Computed values

FeTa<sub>4</sub>Ge in P4/nbm by r²SCAN → atomic volume 16.3 Å³ per atom
Co3Se4 in C2/m by r2SCAN+rVV10 → atomic volume 16.6 Å³ per atom; vs observed: volume 16.29 Å³/atom (diffraction)
NbI2Cl2 in Immm by HSE06+D3 → E<sub>form</sub> -1.01 eV/atom
Ga<sub>3</sub>Y in P6<sub>3</sub>/mmc by r²SCAN → maximum phonon frequency ω<sub>max</sub> at the Gamma point (no NAC) 216 1/cm, minimum optical vibrational frequency 94 1/cm, vibrational frequency of yttrium moving in phase with its own copies 142.2 1/cm
ZnTi<sub>2</sub>N MAX phase by phonons alone in PBEsol, at 300 K → electron mean free path at 300 K 5.15 nm
NaFeF3 in Pnma by r2SCAN+U → atomic volume 12.1 Å³ per atom; vs observed: NaFeF3 (Cmcm): volume 11.95 Å³/atom (300 K, diffraction)
Ti<sub>2</sub>NdLiO<sub>6</sub> in Pmc2<sub>1</sub> by r²SCAN → E<sub>form</sub> -3.33 eV/atom
GaY<sub>3</sub>O<sub>6</sub> in R-3, treated as non-magnetic by r²SCAN → E<sub>form</sub> -3.40 eV/atom
HfSc<sub>3</sub>N<sub>4</sub> in Pm-3m, spin-orbit: if heavy by the bands' velocities (r2SCAN, with PBEsol's spin-orbit correction) → plasma frequency (r2SCAN, with any SOC correction) 5.06 eV
tau-boride Al<sub>3</sub>Co<sub>20</sub>B<sub>6</sub> by r²SCAN → E<sub>form</sub> -0.20 eV/atom
Ta<sub>3</sub>Ca<sub>2</sub>Na<sub>2</sub>O<sub>10</sub> in I4/mmm, start: PBEsol by G₀W₀@PBEsol → G_0W_0(PBEsol) QP spectral weight Z at the Fermi energy 0.61, G0W0/PBEsol relative band narrowing at E<sub>F</sub> -6 %, width of the occupied bands in PBEsol-based single-shot GW 1.24 eV
MoNb<sub>8</sub> in Fmmm by r2SCAN+rVV10 → volumetric mass density 8.80 g/cm^3, energy relative to the most stable decomposition products 6 meV/atom, cohesive energy per atom 6.71 eV/atom, density of states at the Fermi energy 1.19 per eV per atom
VMnO<sub>4</sub> in Imma by HSE06 → calculated band gap 3.26 eV
Pb<sub>2</sub>CuP<sub>2</sub>O<sub>8</sub> in P-1 by r2SCAN+U → bulk modulus B 64 GPa
GaVO<sub>4</sub> (gallium vanadate) in Cmcm by HSE06 → E<sub>form</sub> -2.20 eV/atom
CuVO<sub>7</sub>Se<sub>2</sub> in P2<sub>1</sub>/c by r2SCAN+U → E<sub>form</sub> -1.31 eV/atom
In<sub>2</sub>Mg<sub>2</sub>Te<sub>5</sub> in P-3m1 by DD-r2SCANH with spin-orbit coupling → calculated band gap 1.18 eV
Li2BiNi3O8 in R-3 by Boltzmann equation in r2SCAN+U (remark: without scattering by spins) → lattice thermal conductivity anisotropy κ<sub>max</sub>/κ<sub>min</sub> at 300 K (r2SCAN+U, BTE) 1.12, minimum over directions of the lattice thermal conductivity κ<sub>l</sub> at 300 K from Boltzmann transport using r2SCAN with a Hubbard U correction 9.94 W/m-K, r2SCAN+U direction-averaged lattice thermal conductivity κ<sub>L</sub> at 300 K 10.33 W/m-K
RbIn5S8 in C2/m by HSE06 → calculated minimum direct band gap 2.53 eV
(113)-oriented ZnSrSe<sub>2</sub> surface in P-4m2 by r2SCAN+rVV10 (remark: perhaps lowered by a distortion) → surface formation energy 0.26 J/m²
Al<sub>3</sub>Ca<sub>3</sub>N<sub>5</sub> in P-1 by r²SCAN → ε<sub>s</sub> 16.2
Cs2Mg3SnP4 in Cm by r2SCAN+rVV10 → volumetric mass density 3.50 g/cm^3, energy relative to the most stable decomposition products 15 meV/atom, cohesive energy per atom 3.13 eV/atom
spinel zinc gallate in Fd-3m by TASK → calculated direct–fundamental bandgap difference (TASK) 0.17 eV
C15 Ir<sub>2</sub>La by r²SCAN → E<sub>form</sub> -0.78 eV/atom